Computed values

cubic perovskite AlYO$_3$ in Pm$\bar{3}$m by rSCAN => volume 10 Å³/atom [experiment: AlYO3 (P63/mmc): volume = 12.34 Å³/atom (diffraction)]